First-principles data

D019 WIr3
functional: MACE-MPA-0 (machine-learned potential)
cell volume per atom: 14.7 Å³/atom
expt.: volume 14.35 Å³/atom (diffraction)

rock-salt LiH
functional: r2SCAN meta-GGA
remark: doubtful
cell volume per atom: 7.9 Å³/atom
expt.: volume 8.16 Å³/atom (diffraction)

Cd9 Hg2 S12 Zn1 [Cm]
functional: PET-OMat-S (machine-learned potential)
cell volume per atom: 25.8 Å³/atom

Fe4 Ni1 [C2/m]
functional: EAM (force field)
cell volume per atom: 11.3 Å³/atom